DFT results

Formula & Symmetry & Theory & Remark & Formation energy [eV/atom] & experiment \\
\hline
PtSb2 & P-3m1 & LDA & - & -0.34 & PtSb2 (Pa-3): formation enthalpy -159.6 kJ/mol (powder, high-temperature direct synthesis calorimetry) \\
tetragonal ScBSe$_{3}$ & I-4m2 & PET-MAD-S 1.6 (machine-learned potential) & - & -0.81 & - \\
tetragonal MnFe$_{3}$Ni$_{12}$ & P4/mmm & PBEsol & - & -0.09 & - \\
ZnIn2GeO6 & P-6m2 & PBE & - & -1.40 & - \\
trigonal WReSe$_{3}$Te & P3m1 & PBE+D3(BJ) & - & -0.25 & - \\
AlBNAs & P-6m2 & rVV10 & doubtful: it relaxed to a cell whose proportions differ from the given one's by over 8% & -0.25 & - \\
orthorhombic Ba$_{3}$Mg$_{2}$Hf$_{3}$Bi$_{10}$ & Amm2 & AM05 & doubtful: it includes the strain energy of another functional's geometry & -0.26 & - \\
trigonal Ge$_{2}$BiSbTe$_{5}$ & P3m1 & rev-vdW-DF2 & - & -0.14 & - \\
trigonal ScNbS$_{2}$Se$_{2}$ & P3m1 & PBE & doubtful: it includes the strain energy of another functional's geometry & -1.00 & - \\
monoclinic Y$_{2}$InN$_{3}$ & C2/m & PBE & - & -1.05 & - \\
orthorhombic TiWSi$_{4}$ & Amm2 & PBEsol & - & -0.32 & - \\
tetragonal LaSc$_{2}$S$_{4}$Br & P4/mmm & PBE & - & -1.92 & - \\
MgSn2O3 & P3m1 & RPBE & doubtful: it includes the strain energy of another functional's geometry & -1.30 & - \\
Cr5Fe3O14 & P31m & PBE+U & - & -1.56 & - \\
trigonal Ge$_{2}$Y$_{2}$Te$_{5}$ & P-3m1 & PBEsol & - & -0.77 & - \\
trigonal Sb$_{3}$B$_{5}$N$_{8}$ & P3m1 & PET-OMat-S (machine-learned potential) & doubtful: it includes the strain energy of another functional's geometry & 0.17 & - \\
TiHf2NbS8 & Cmm2 & LDA & doubtful: it includes the strain energy of another functional's geometry & -1.37 & - \\
tetragonal AgCu$_{11}$Al$_{4}$ & P-4m2 & PBE & - & -0.16 & - \\
trigonal YAl$_{4}$BN$_{6}$ & P3m1 & PET-OMat-S (machine-learned potential) & - & -1.11 & - \\
rhombohedral PbSnPSb & R3m & PET-MAD-S 1.6 (machine-learned potential) & doubtful: it includes the strain energy of another functional's geometry & 0.02 & - \\
monoclinic HfGe$_{3}$Si$_{2}$N$_{8}$ & Pm & PBE & doubtful & -0.55 & - \\
Pt2GeSi & Pmc21 & RPBE & doubtful: it includes the strain energy of another functional's geometry & -0.51 & - \\
tetragonal Ba$_{3}$GeO$_{5}$ & I4/mcm & r2SCAN & - & -2.74 & - \\
rhombohedral LaBiAl$_{2}$O$_{6}$ & R32 & PBEsol & - & -2.78 & - \\
orthorhombic YSc$_{2}$In$_{2}$N$_{5}$ & Imm2 & LDA & doubtful: it includes the strain energy of another functional's geometry & -1.32 & - \\
InGaAl2S6 & No. 8 & MACE-MPA-0 (machine-learned potential) & - & -0.79 & - \\
orthorhombic InNa$_{3}$Se$_{2}$ & Pmmm & PBE & - & -0.62 & - \\
TiCo4Al & F-43m & r2SCAN+rVV10 & doubtful: it includes the strain energy of another functional's geometry & -0.15 & - \\
monoclinic Sc$_{2}$In$_{2}$BN$_{5}$ & Cm & PBEsol & - & -0.67 & - \\
tetragonal Ca$_{2}$InTaO$_{6}$ & P4/mmm & SevenNet-0 (machine-learned potential) & - & -2.53 & - \\
trigonal NbTiS$_{3}$Se & P3m1 & MACE-MPA-0 (machine-learned potential) & doubtful: it includes the strain energy of another functional's geometry & -1.01 & - \\
orthorhombic NdCoIn$_{3}$ & Pnma & PBE & - & -0.27 & - \\